Na3B3O4(OH)4 (Cc): calculated and measured properties

Volume. Calculations give 9.38 Å³/atom with DFT (r2SCAN) and 9.2 Å³/atom with r2SCAN+rVV10. Measurements give 9.50 Å³/atom (293 K, diffraction).